monoclinic Ge2 I6 Sr1 (C2/m), freestanding sheet, layer count 1 by HSE06 => theoretical band-gap energy 3.09 eV
monoclinic ordered CdS0.75Te0.25 (Cm), (010) slab, 4.2 Å thin film by BLYP (remark: doubtful: it includes the strain energy of another functional's geometry) => surface energy γ 0.15 J m-2
rhombohedral Ag1 Pd2 Sn4 (R-3m), As incorporated on the Sn sublattice (AsSn) (10-fold site), 1 out of 16 by vdW-DF-cx => electronic DOS in a window of about ±0.4 eV centered on the Fermi energy 0.390 states/eV per atom
AgZnInSe3 (Cm), (010) surface, 4.1 Å film by HSE06 => theoretical E_g (direct) 2.466 eV
CdHg2Te3 (I-4m2), (100) surface, 6.9 Å film by HSE06 => theoretical E_g (direct) 1.590 eV
trigonal ordered Hf0.5Zr0.5S1.75Se0.25 (P3m1), Br incorporated on the S sublattice (BrS) (site 1 of 7), 1 out of 28 by r²SCAN+D3(BJ) => cell length a 3.664 Å, lattice parameter c 23.75 Å, average distance from the dopant site to its 3 nearest neighbors 2.796 Å, ΔV_atom/V_atom 0.490 %
rhombohedral Ni1 Si1 Ta1 (R-3m) by PBEsol => electronic DOS in a window of about ±0.4 eV centered on the Fermi energy 0.542 states/eV per atom
tetragonal Pt9 Ti2 Zr1 (P4/mmm), neutral Pt on the Ti site (PtTi), supercell size: 24 atoms, reference: pure elements by TM (remark: doubtful: it includes the strain energy of another functional's geometry) => formation energy 3.17 eV
V5InBC (Imm2) by LDA => electronic DOS in a window of about ±0.4 eV centered on the Fermi energy 0.657 states/eV per atom
D019 Fe3Ga (P6_3/mmc), Sc incorporated on the Ga sublattice (ScGa), 1 out of 6 by PBEsol => electronic DOS in a window of about ±0.4 eV centered on the Fermi energy 0.898 states/eV per atom, spin polarization near the Fermi level -19.08 %, total magnetic moment per cell 38.79 μB, max. atomic spin moment m_s 2.232 μB
tetragonal strontium hydride fluoride (P4/nmm) by B3LYP => theoretical widest band gap in the vicinity of the Fermi level 4.525 eV, theoretical E_LUMO − E_HOMO 4.525 eV
Rb2AlInBi2H2 (Pm) by PBEsol => theoretical band-gap energy 0.17 eV
orthorhombic Co1 In1 Ni1 Sb1 (Pmma) by r2SCAN => electronic DOS in a window of about ±0.4 eV centered on the Fermi energy 0.549 states/eV per atom, spin polarization near the Fermi level -21.63 %, max. atomic spin moment m_s 1.155 μB
rhombohedral C3 Mo4 (R3m), (11-20) slab, 4.5 Å thin film by HSE12 (remark: doubtful: it includes the strain energy of another functional's geometry) => surface energy γ 2.73 J m-2
tetragonal Ge2 La1 Mg1 Pt1 (I-4m2) by r2SCAN => cell length a 4.257 Å, lattice parameter c 11.07 Å
monoclinic lutetium pyrosilicate (P2_1/c), neutral missing Si atom (VSi), periodic cell with 44 atoms by WC => theoretical widest band gap in the vicinity of the Fermi level 3.901 eV, theoretical E_LUMO − E_HOMO 0.348 eV [measured: undoped Lu2Si2O7 (C2/m): optical gap = 7.15 eV (10 K, exciton peak in synchrotron VUV luminescence excitation)]
tetragonal F1 O3 Sc1 Sr2 (P4/nmm), (100) slab, 8.0 Å thin film by PBEsol => theoretical E_g (direct) 3.523 eV
cubic La1 O12 Ta4 (Im-3m), Sb incorporated on the Ta sublattice (SbTa), 1 out of 8 by HISS+SOC => electronic DOS in a window of about ±0.4 eV centered on the Fermi energy 0.270 states/eV per atom
trigonal Cd1 Cr1 I1 O6 (P312), (11-20) slab, 10.2 Å thin film by r²SCAN+rVV10 (remark: not the ground state) => E_vac − E_VBM 6.11 eV
copper germanate, freestanding sheet by HSE06 => conduction band minimum below the vacuum level 4.61 eV
Y3ScO6 (R-3), Mn substituting for Y, 8.33% Mn by r2SCAN (remark: doubtful) => theoretical widest band gap in the vicinity of the Fermi level 1.671 eV
monoclinic ordered InP0.25As0.75 (Cm), (010) slab, 4.3 Å thin film by r2SCAN => theoretical E_g (direct) 1.971 eV
CsIrS2 (P63/mmc) by HSE06 (remark: doubtful: it includes the strain energy of another functional's geometry) => heat of formation -0.81 eV atom⁻¹
Ti2Al (P-62m) by r²SCAN+D3(BJ)-ATM => atomic volume 16.5 Å3/atom